LaHF (space group F-43m), at 12 GPa by MACE-MPA-0 (machine-learned potential) → lowest optical phonon frequency at Γ (imaginary shown as negative) 245.0 1/cm
AuInO2 (space group P4/mmm) by r²SCAN+D3(BJ) → near-Fermi-level density of states (DOS, window half-width ≈ 0.2 eV) 0.355 states/eV per atom, avg. Fermi velocity vF 2.621 10⁵ m/s
La2ScInO6 (space group P21/c), -1.2% isotropic strain within the (001) plane by MACE-MPA-0 (machine-learned potential) → volume per atom 13.8 A^3/atom
AuCu3Sn4 (space group P2/m) by SevenNet-0 (machine-learned potential) → E_form -0.07 eV/atom
Pt2Pd3Ge2Sn3 (space group P3m1) by optB86b-vdW (remark: doubtful: it includes the strain energy of another functional's geometry) → E_form -0.19 eV/atom
BaSrZr2O6 (space group Amm2) by PET-OMat-S (machine-learned potential) → volume per atom 14.9 A^3/atom
NaSr2SiI (space group P4mm), uniaxial strain ε = +1% along [001] by PET-OMat-S (machine-learned potential) → lowest optical phonon frequency at Γ (imaginary shown as negative) 41.97 1/cm
AlInPAs (space group R3m), +1.6% isotropic strain within the (11-20) plane by PBE → a 4.175 Å, cell parameter along the c axis 20.53 Å, calculated density 4.033 g/cm³, mean nearest-neighbour distance 2.470 Å, minimum first-shell distance around In 2.567 Å, longest In bond length in the first coordination shell 2.703 Å
Ge3SiO8 (space group Cmmm), +0.5% biaxial strain in the (001) plane by r2SCAN → longest Ge bond length in the first coordination shell 1.926 Å, lattice strain perpendicular to the (001) planes -0.280 %
In6Ga2Se5S3 (space group Pm), ε_biax = -2.4% in the (001) plane, all other strains zero by HSE06@PBE → calculated bandgap 1.65 eV
YGaAl2O6 (space group R32), R32 order with 100% unlike pairs by LDA (remark: doubtful: it includes the strain energy of another functional's geometry) → E_form -3.02 eV/atom
CsLiPb2Cl6 (space group P4/mmm), at 1.5 GPa by LDA → volume per atom 31.7 A^3/atom
Fe2BiAsO6 (space group R3), spins antiparallel between neighbouring (10-11) planes by PBE+U → highest spin moment of any atom 4.077 μB
Cs2AgCrCl6 (space group P-3m1), uniaxial strain ε = +2% along [11-20] by PET-OMat-S (machine-learned potential) → E(ε) − E(0) 0.586 meV atom⁻¹, uniaxial stress (tension positive) 0.293 GPa
Hf2CN (space group C2), +2.25% biaxial strain in the (001) plane by SCAN → volume per atom 12.2 A^3/atom
FeNbO4 (space group Cmmm), ferromagnetic order by LDA → volume per atom 10.7 A^3/atom; vs measured: FeNbO4 (P2/c): volume 10.82 Å³/atom (diffraction)
YScO3 (space group R3c) by LDA → calculated bandgap 4.54 eV; vs measured: YScO3 (amorphous): band gap 6.0 eV (film)
ordered Si0.5Ge0.5 (space group I-4m2) by PBE → near-Fermi-level density of states (DOS, window half-width ≈ 0.2 eV) 0.376 states/eV per atom, avg. Fermi velocity vF 13.03 10⁵ m/s
CsKI2 (space group P-3m1) by PBE → elastic stiffness c13 6.19 GPa, elastic stiffness c33 18.40 GPa, elastic stiffness c44 6.02 GPa, Poisson's ratio (Hill) 0.293, longitudinal wave speed cL in a polycrystal 2.130 km s⁻¹, isotropic aggregate VS 1.153 km s⁻¹
Ni2CuSn (space group F-43m), at 6 GPa by PBEsol → near-Fermi-level density of states (DOS, window half-width ≈ 0.2 eV) 0.523 states/eV per atom, avg. Fermi velocity vF 6.459 10⁵ m/s
Al3B5N4As4 (space group Cm), fixed Al3B5N4P4 cell by r2SCAN (remark: doubtful: the average over energy may be far from the value at the Fermi level itself, and can even change the other way) → near-Fermi-level density of states (DOS, window half-width ≈ 0.4 eV) 0.163 states/eV per atom
K3TaO8 (space group I-42m), -0.8% isotropic strain within the (001) plane by r2SCAN → a 6.757 Å, cell parameter along the c axis 7.806 Å, calculated density 3.972 g/cm³, mean nearest-neighbour distance 1.841 Å, minimum first-shell distance around Ta 2.005 Å, longest Ta bond length in the first coordination shell 2.058 Å; vs measured: unstrained K3TaO8 (K3CrO8 type, I-42m): a = 6.79, c = 7.9 Å
LiBiZrTiO6 (space group Cm) by r2SCAN → effective mass of electrons 2.22 m₀
Sn3Ge3N8 (space group Pm), +2.25% biaxial strain in the (100) plane by PBEsol → calculated bandgap 0.37 eV
AlB2N3 (space group Cm) by rev-vdW-DF2 (remark: doubtful) → reciprocal of the direction-averaged inverse hole effective mass 1.075 m₀
PtAgCuAl (space group Pmmm), uniaxial strain ε = -0.8% along [010] by EAM (force field) (remark: doubtful: it relaxed to a cell whose proportions differ from the given one's by over 8%) → volume per atom 14.6 A^3/atom
Hg3SO6 (space group P3121), ε_biax = +2.4% in the (0001) plane, all other strains zero by r²SCAN+D3(BJ) → reciprocal of the direction-averaged inverse hole effective mass 1.721 m₀, E(ε) − E(0) 10.81 meV atom⁻¹, mean in-plane stress (negative in compression) 5.173 GPa
ordered Hg0.25Zn0.75S (space group P3m1), +0.75% isotropic strain within the (0001) plane by PET-OMat-S (machine-learned potential) → volume per atom 22.0 A^3/atom
ordered Zr0.5Hf0.5O2 (space group R-3m) by PBEsol → volume per atom 10.7 A^3/atom
TiReGe (space group P-62m), +1% uniaxial strain along [11-20] by LDA (remark: doubtful: the k-mesh, or the interpolation on it, may be too coarse) → near-Fermi-level density of states (DOS, window half-width ≈ 0.2 eV) 0.240 states/eV per atom
SnGeSeTe (space group R3m) by optB88-vdW (remark: doubtful) → reciprocal of the direction-averaged inverse hole effective mass 0.180 m₀
AgCuAl3 (space group Cm), uniaxial strain ε = +2.4% along [100] by LDA → volume per atom 14.8 A^3/atom